First-principles data

Compound	Space group	System	Theory	Remark	Result	experiment
trigonal NaLiV2S4	P-3m1	-	PBEsol	doubtful	total (electronic + ionic) dielectric constant 16.8	-
trigonal NaLiMgS2	P3m1	-	r2SCAN	-	mean atomic volume 19.3 Å³/atom	-
monoclinic CsKWO2F4	Cm	-	r2SCAN	doubtful: two programs disagree under PBEsol	lattice parameter along the a axis 10.93 angstrom; c-axis lattice parameter 4.973 angstrom; average bond length from Cs to its 12 closest atoms 3.178 angstrom	-
Hg4CdSe2Te3	Imm2	+1% biaxial strain in the (010) plane, other dimensions held	Stillinger-Weber (force field)	-	strain energy per atom 2.000 meV atom⁻¹; average in-plane stress (tensile positive) 1.004 GPa	-
rhombohedral SnSiGe2	R3m	-	r2SCAN	-	lattice parameter along the a axis 4.123 angstrom; c-axis lattice parameter 20.29 angstrom; density ρ 4.872 g/cm^3; average nearest-neighbor distance ⟨dNN⟩ 2.461 angstrom; shortest bond length from Sn to its first coordination sphere 2.577 angstrom; longest Sn–X distance (X = first-shell neighbor) 2.653 angstrom	-
tetragonal SrCaS6	P-4	-	LDA	-	mean atomic volume 19.6 Å³/atom	-
Hf3ZrSe8	P-3m1	at 2 GPa	rVV10	-	mean atomic volume 24.6 Å³/atom	-
tetragonal TiAuZn2	P4/mmm	-	PBEsol	-	bulk modulus B0 131 GPa	-
tetragonal CdPb2SeTe2	I-4m2	-	PBEsol+SOC	-	formation energy per atom -0.18 eV atom⁻¹	-
trigonal FeMo3Al2	P3m1	-	EAM (force field)	not the ground state	G_VRH 48.57 GPa; Young's modulus (Voigt–Reuss–Hill average) 128.5 GPa; largest normal-mode wavenumber at the simulation cell's Brillouin-zone center 290.1 cm^-1; enthalpy of mixing ΔH_mix from the P-3m1 end members Fe2Al and Mo2Al 19.82 meV atom⁻¹; Hill-averaged Poisson ratio 0.322; isotropic aggregate VP 5.145 km/s	-
VSbO5	C2/c	-	PBEsol	-	total (electronic + ionic) dielectric constant 10.5	-
rhombohedral CdZn4S3Te2	R3m	-	HISS	-	elastic modulus C13 37.63 GPa; elastic modulus C33 122.8 GPa; elastic modulus C44 22.69 GPa; Hill-averaged Poisson ratio 0.309; isotropic aggregate VP 4.458 km/s; polycrystalline transverse sound velocity 2.344 km/s	-
InAlAsSb	Pmm2	+1.2% uniaxial strain along [010]	BEEF-vdW	-	strain energy per atom 0.942 meV atom⁻¹; longitudinal stress in uniaxial tension (+) or compression (−) 0.816 GPa	-
orthorhombic In2Al2As3Bi	Pmm2	-	PBEsol	-	bulk modulus B0 56 GPa	-
tetragonal AgY2AsTe2	I-4m2	-	HSE06	-	CBM effective mass 1.06 m_0	-
CaCo2Si2	I4/mmm	+1% uniaxial strain along [110]	r2SCAN	-	electronic density of states near the Fermi level (within about 0.2 eV) 0.365 states/eV per atom; strain energy per atom 1.148 meV atom⁻¹; longitudinal stress in uniaxial tension (+) or compression (−) 2.450 GPa	-
YPd2AlGa2	P-3m1	-	r2SCAN	-	mean atomic volume 17.7 Å³/atom	-
tetragonal ScTiPt4Al2	P4/mmm	-	HSE06	-	electronic density of states near the Fermi level (within about 0.2 eV) 0.386 states/eV per atom	-
rhombohedral PdPtBr6	R-3	-	r2SCAN	doubtful: a missing or small moment may come from starting with too little spin, or none	formation energy per atom -0.41 eV atom⁻¹	-
AuPt	Pmmn	-	r2SCAN	-	electron-phonon coupling parameter 0.392; electronic mean free path ℓ at 300 K 11.02 nm	-
orthorhombic BeSiN2	Pna21	-	PBEsol	without LO-TO splitting	highest phonon wavenumber at q = 0 (without LO–TO splitting) 929 cm^-1	-
cubic YScInGa	F-43m	-	MACE-MPA-0 (machine-learned potential)	-	bulk modulus B0 63 GPa	-
monoclinic Fe6IrRh2Au3	C2/m	-	vdW-DF-cx	-	magnetic moment 1.68 μ_B/atom	-
Ag2GeS3	Cc	-	PBEsol	-	mean atomic volume 21.5 Å³/atom	Ag2GeS3 (Cmc21): volume 22.06 Å³/atom (diffraction)